DFT results

## ZnSnO3 [R32, no. 155]
rigid-ion Morse (force field) results
GH: 75.71 GPa
E_VRH: 196.2 GPa
stiffness matrix element C11: 269.0 GPa
stiffness matrix element C12: 113.0 GPa
stiffness matrix element C13: 97.92 GPa
stiffness matrix element C33: 286.0 GPa

## Ge7C [C2/m, no. 12]
PET-OMAD-S (machine-learned potential) results
GH: 47.15 GPa
E_VRH: 117.7 GPa
νH: 0.248
calculated Vickers hardness (empirical relation): 7.120 GPa
longitudinal sound velocity vl (polycrystalline): 5.063 km/s
transverse acoustic velocity vT in polycrystalline form: 2.932 km/s

## AsN [Cmc2_1, no. 36]
rev-vdW-DF2 results
GH: 33.35 GPa
E_VRH: 78.17 GPa
νH: 0.172
longitudinal sound velocity vl (polycrystalline): 4.116 km/s
transverse acoustic velocity vT in polycrystalline form: 2.591 km/s

## AgLiS [Pnma, no. 62]
PET-OMAD-S (machine-learned potential) results
GH: 11.88 GPa
E_VRH: 30.30 GPa
highest phonon frequency at q = 0 for the cell used in the calculation: 398.6 cm⁻¹
νH: 0.275
longitudinal sound velocity vl (polycrystalline): 2.898 km/s
transverse acoustic velocity vT in polycrystalline form: 1.614 km/s

## antifluorite Mg2Ge [Fm-3m]
r²SCAN results
GH: 50.18 GPa
E_VRH: 116.2 GPa
stiffness matrix element C11: 125.3 GPa
stiffness matrix element C12: 22.32 GPa
stiffness matrix element C44: 49.31 GPa
lab value: shear modulus = 46.9 GPa (single crystal, isotropic average of measured single-crystal elastic constants), C11 = 117.9 GPa (sound velocities), C12 = 23 GPa, C44 = 46.5 GPa

## cubic BaTiO3 [Pm-3m]
PET-MAD-S 1.6 (machine-learned potential) results
GH: 114.5 GPa
E_VRH: 280.3 GPa
stiffness matrix element C11: 302.1 GPa
stiffness matrix element C12: 103.0 GPa
stiffness matrix element C44: 125.7 GPa
νH: 0.224
lab value: Young's modulus = 120 GPa (cubic, ceramic, above Tc), C11 = 214 GPa (cubic), C12 = 140 GPa (cubic), C44 = 119 GPa (cubic); BaTiO3 (P4mm): Poisson's ratio = 0.3 (ceramic, approximate value); BaTiO3 (tetragonal, P4mm): shear modulus = 67 GPa (293 K, polycrystal average from single-crystal data)

## Nb2GeAs [P6_3/mmc, no. 194]
MACE-MPA-0 (machine-learned potential) results
remark: doubtful: it relaxed to a cell whose proportions differ from the given one's by over 8%
GH: 57.81 GPa
E_VRH: 152.5 GPa
stiffness matrix element C11: 189.3 GPa
stiffness matrix element C12: 91.59 GPa
stiffness matrix element C13: 133.4 GPa
stiffness matrix element C33: 181.0 GPa

## Hf5NbN6 [C2/m, no. 12]
MACE-MPA-0 (machine-learned potential) results
GH: 118.3 GPa
E_VRH: 310.8 GPa
νH: 0.314
longitudinal sound velocity vl (polycrystalline): 5.837 km/s
transverse acoustic velocity vT in polycrystalline form: 3.041 km/s
Debye characteristic temperature from elastic data: 447.9 K

## K2PbGeO4 [C2]
SevenNet-0+D3(BJ) (machine-learned potential) results
GH: 14.19 GPa
E_VRH: 37.57 GPa
νH: 0.324
longitudinal sound velocity vl (polycrystalline): 3.309 km/s
transverse acoustic velocity vT in polycrystalline form: 1.689 km/s
Debye characteristic temperature from elastic data: 216.5 K

## CoPd2Si6 [Immm, no. 71]
MACE-MPA-0 (machine-learned potential) results
GH: 19.10 GPa
E_VRH: 54.86 GPa

## SnPbGe2 [P-4m2, no. 115]
MACE-MPA-0 (machine-learned potential) results
GH: 14.79 GPa
E_VRH: 39.07 GPa
stiffness matrix element C11: 60.79 GPa
stiffness matrix element C12: 19.17 GPa
stiffness matrix element C13: 29.72 GPa
stiffness matrix element C33: 48.75 GPa

## AuI [P4_2/ncm, no. 138]
rev-vdW-DF2 results
GH: 6.83 GPa
E_VRH: 17.89 GPa
stiffness matrix element C11: 26.09 GPa
stiffness matrix element C12: 9.16 GPa
stiffness matrix element C13: 11.71 GPa

## PaN [P6_3/mmc, no. 194]
MACE-MPA-0 (machine-learned potential) results
GH: 48.99 GPa
E_VRH: 135.1 GPa
energy difference ΔE vs. the rock salt (B1) structure: 472.2 meV atom⁻¹
νH: 0.379
longitudinal sound velocity vl (polycrystalline): 4.376 km/s
transverse acoustic velocity vT in polycrystalline form: 1.933 km/s

## ErZnPb [F-43m, no. 216]
SevenNet-l3i5 (machine-learned potential) results
remark: not the ground state
GH: 18.24 GPa
E_VRH: 50.07 GPa
stiffness matrix element C11: 106.4 GPa
stiffness matrix element C12: 44.69 GPa
stiffness matrix element C44: 12.65 GPa

## Fe3TeO6 [R3, no. 146]
PET-OMat-S (machine-learned potential) results
GH: 49.87 GPa
E_VRH: 131.3 GPa
stiffness matrix element C11: 214.6 GPa
stiffness matrix element C12: 109.9 GPa
stiffness matrix element C13: 72.40 GPa
stiffness matrix element C33: 159.2 GPa

## BaSrZr2O6 [R3m, no. 160]
rigid-ion Morse (force field) results
remark: doubtful
GH: 102.7 GPa
E_VRH: 259.0 GPa
stiffness matrix element C11: 387.5 GPa
stiffness matrix element C12: 77.59 GPa
stiffness matrix element C44: 77.49 GPa
νH: 0.261

## SrLi4CTe [R3m, no. 160]
PET-MAD-S 1.6 (machine-learned potential) results
GH: 20.71 GPa
E_VRH: 51.25 GPa
stiffness matrix element C11: 70.37 GPa
stiffness matrix element C12: 28.56 GPa
stiffness matrix element C13: 4.82 GPa
stiffness matrix element C33: 77.06 GPa

## 3R-CuAlO2
PBE results
GH: 78.90 GPa
E_VRH: 204.6 GPa
stiffness matrix element C11: 283.8 GPa
stiffness matrix element C12: 72.97 GPa
stiffness matrix element C13: 82.06 GPa

## B20 CoSi [P213]
PBEsol results
GH: 128.3 GPa
E_VRH: 327.1 GPa
stiffness matrix element C11: 407.4 GPa
stiffness matrix element C12: 158.7 GPa
stiffness matrix element C44: 131.0 GPa
lab value: C11 = 345.3 GPa (single crystal, 300 K), C12 = 131.3 GPa (single crystal, 300 K), C44 = 118.5 GPa (single crystal, 6.5 K, sound velocities)

## ZrP2S6 [Fdd2, no. 43]
PET-MAD-S 1.6 (machine-learned potential) results
GH: 4.75 GPa
E_VRH: 12.50 GPa
νH: 0.316
longitudinal sound velocity vl (polycrystalline): 2.785 km/s
transverse acoustic velocity vT in polycrystalline form: 1.444 km/s
Debye characteristic temperature from elastic data: 158.5 K

## Hg2SeTe [P3m1, no. 156], on the lattice of Cd2SeTe
Stillinger-Weber (force field) results
GH: 16.02 GPa
E_VRH: 43.13 GPa
stiffness matrix element C11: 68.97 GPa
stiffness matrix element C12: 37.24 GPa
stiffness matrix element C13: 33.80 GPa
stiffness matrix element C33: 73.36 GPa

## MgGeN2 [P2_1/c, no. 14]
SevenNet-0 (machine-learned potential) results
GH: 60.93 GPa
E_VRH: 157.9 GPa
νH: 0.296
longitudinal sound velocity vl (polycrystalline): 7.159 km/s
transverse acoustic velocity vT in polycrystalline form: 3.854 km/s
Debye characteristic temperature from elastic data: 549.8 K

## Ru2GeSi [P2_1, no. 4]
SevenNet-l3i5 (machine-learned potential) results
GH: 49.26 GPa
E_VRH: 132.6 GPa
νH: 0.346
longitudinal sound velocity vl (polycrystalline): 4.841 km/s
transverse acoustic velocity vT in polycrystalline form: 2.347 km/s
Debye characteristic temperature from elastic data: 325.3 K

## BiSbSeTe2 [R3m, no. 160]
PBE+D3(BJ) results
GH: 24.56 GPa
E_VRH: 60.90 GPa
stiffness matrix element C11: 82.84 GPa
stiffness matrix element C12: 20.02 GPa
stiffness matrix element C13: 26.37 GPa
stiffness matrix element C33: 48.27 GPa

## B2 NiZr
PET-OMat-S (machine-learned potential) results
GH: 18.28 GPa
E_VRH: 52.43 GPa
stiffness matrix element C11: 143.1 GPa
stiffness matrix element C12: 128.1 GPa
stiffness matrix element C44: 32.74 GPa
νH: 0.434

## SnGeSi6 [R3m, no. 160]
PW91 results
GH: 51.65 GPa
E_VRH: 126.1 GPa
stiffness matrix element C11: 150.5 GPa
stiffness matrix element C12: 41.93 GPa
stiffness matrix element C13: 34.20 GPa

## SiGe [P3m1]
PBEsol results
GH: 56.83 GPa
E_VRH: 138.4 GPa
stiffness matrix element C11: 165.3 GPa
stiffness matrix element C12: 44.85 GPa
stiffness matrix element C13: 35.11 GPa

## NiSn [Pm-3m], on the lattice of NiAl
SevenNet-l3i5 (machine-learned potential) results
GH: 66.70 GPa
E_VRH: 190.5 GPa
stiffness matrix element C11: 494.4 GPa
stiffness matrix element C12: 413.7 GPa
stiffness matrix element C44: 93.41 GPa
νH: 0.428

## Co2Ag3Al [P2/m, no. 10]
PET-OMat-S (machine-learned potential) results
GH: 32.81 GPa
E_VRH: 89.33 GPa
νH: 0.361
longitudinal sound velocity vl (polycrystalline): 4.160 km/s
transverse acoustic velocity vT in polycrystalline form: 1.939 km/s
Debye characteristic temperature from elastic data: 264.4 K

## Ba2AlTaO6 [Fm-3m, no. 225]
SevenNet-0 (machine-learned potential) results
GH: 80.95 GPa
E_VRH: 206.9 GPa
νH: 0.278
longitudinal sound velocity vl (polycrystalline): 5.989 km/s
transverse acoustic velocity vT in polycrystalline form: 3.321 km/s
Debye characteristic temperature from elastic data: 467.3 K

## InGaAlSb3 [P3m1, no. 156]
AM05 results
remark: doubtful
GH: 25.35 GPa
E_VRH: 64.46 GPa
stiffness matrix element C11: 83.22 GPa
stiffness matrix element C12: 33.12 GPa
stiffness matrix element C13: 24.21 GPa
stiffness matrix element C33: 93.27 GPa

## ScTaFe2 [Fm-3m, no. 225], on the lattice of TiTaFe2
SevenNet-l3i5 (machine-learned potential) results
GH: 51.09 GPa
E_VRH: 142.5 GPa
stiffness matrix element C11: 321.5 GPa
stiffness matrix element C12: 177.7 GPa
stiffness matrix element C44: 40.53 GPa
νH: 0.395